{"compound": "CoNiCu2", "space_group": "P3m1", "system": "-2.4% biaxial strain in the (0001) plane", "method": "GGA-PBE", "magnetic moment [μB per atom]": 0.45}
{"compound": "CoPtNi2", "space_group": "Pmmm", "method": "WC", "magnetic moment [μB per atom]": 0.83}
{"compound": "CoMnNi6", "space_group": "R-3m", "method": "GGA-PBEsol", "magnetic moment [μB per atom]": 1.00}
{"compound": "B2Fe5Si", "space_group": "I4/mcm", "method": "GGA-PBE", "magnetic moment [μB per atom]": 1.09, "experiment": "net moment = 1.13 μB/atom (at 5 K, from the magnetisation in 5 T, on a polycrystal)"}
{"compound": "infinite-layer CaCoO2", "space_group": "P4/mmm", "system": "ε_[100] = +0.8%, uniaxial", "method": "BLYP+U", "magnetic moment [μB per atom]": 0.65}
{"compound": "CoPb2TeO6", "space_group": "Fm-3m", "method": "LAK", "remark": "not the ground state", "magnetic moment [μB per atom]": 0.30}
{"compound": "CrOCl", "space_group": "P2/c", "method": "DFT-LDA", "magnetic moment [μB per atom]": 0.00}
{"compound": "Cu3Au-type MnPt3", "system": "ferromagnetic configuration", "method": "GGA-PBE", "magnetic moment [μB per atom]": 1.05, "experiment": "MnPt3 (Pm-3m): net moment = 1.01 μB/atom (give or take 0.08, on a bulk sample)"}
{"compound": "Al5CoW2", "space_group": "P4/mmm", "system": "ε = +1.5% along [100], all other strain components zero", "method": "LAK", "magnetic moment [μB per atom]": 0.25}
{"compound": "Ca2CrO6Ti", "space_group": "P4/mmm", "system": "at 4 GPa", "method": "GGA-PBE", "magnetic moment [μB per atom]": 0.20}
{"compound": "CrMoN5Ti3", "space_group": "I4mm", "system": "constrained to the CrTi3ZrN5 lattice", "method": "GGA-PBEsol", "magnetic moment [μB per atom]": 0.22}
{"compound": "Ba4Fe6WO16", "space_group": "C2", "method": "PBE+U", "magnetic moment [μB per atom]": 0.00}
{"compound": "FeNiPt2", "space_group": "P4/mmm", "system": "ε_[001] = +2%, uniaxial", "method": "revPBE", "magnetic moment [μB per atom]": 1.18}
{"compound": "MnFeCoPd", "space_group": "Amm2", "system": "+1.5% biaxial strain in the (001) plane", "method": "GGA-PBE", "magnetic moment [μB per atom]": 2.18}
{"compound": "Bi2CaMn", "space_group": "I-4m2", "method": "GGA-PBEsol", "magnetic moment [μB per atom]": 0.00}
{"compound": "BaSrRu2O6", "space_group": "P4/mmm", "system": "-4.5% biaxial strain in the (001) plane", "method": "GGA-PBE", "remark": "doubtful", "magnetic moment [μB per atom]": 0.16}
{"compound": "Se8SnTi2V", "space_group": "P-3m1", "system": "under biaxial strain of -3.6% in the (0001) plane", "method": "r²SCAN", "magnetic moment [μB per atom]": 0.09}
{"compound": "Pt3Ni12Al", "space_group": "P4/mmm", "method": "GGA-PBE", "magnetic moment [μB per atom]": 0.45}
{"compound": "WReTe4", "space_group": "P-6m2", "system": "at 0.5 GPa", "method": "HSEsol", "magnetic moment [μB per atom]": 0.15}
{"compound": "magnetite (Fe3O4)", "space_group": "Fd-3m", "system": "(001) plane strained biaxially by +1.6%, remaining dimensions unchanged", "method": "GGA-PBEsol", "magnetic moment [μB per atom]": 0.57, "experiment": "unstrained Fe3O4 (magnetite, Fd-3m): saturation moment per atom = 0.586 μB (0 K)"}
{"compound": "Ru3Si3VZr2", "space_group": "Amm2", "system": "(001) plane strained biaxially by +2%, remaining dimensions unchanged", "method": "GGA-PBE", "magnetic moment [μB per atom]": 0.15}
{"compound": "ordered Hf0.5Ti0.5VO4", "space_group": "P2", "system": "under biaxial strain of +0.8% in the (001) plane", "method": "GGA-PBE", "magnetic moment [μB per atom]": 0.17}
{"compound": "L10 CoPt", "system": "ferromagnetic (001) planes stacked antiferromagnetically", "method": "DFT-LDA", "magnetic moment [μB per atom]": 0.00, "experiment": "CoPt (P4/mmm): net moment = 1.2 μB/atom"}
{"compound": "FeMnO6Sc2", "space_group": "Fm-3m", "method": "r²SCAN", "magnetic moment [μB per atom]": 0.71}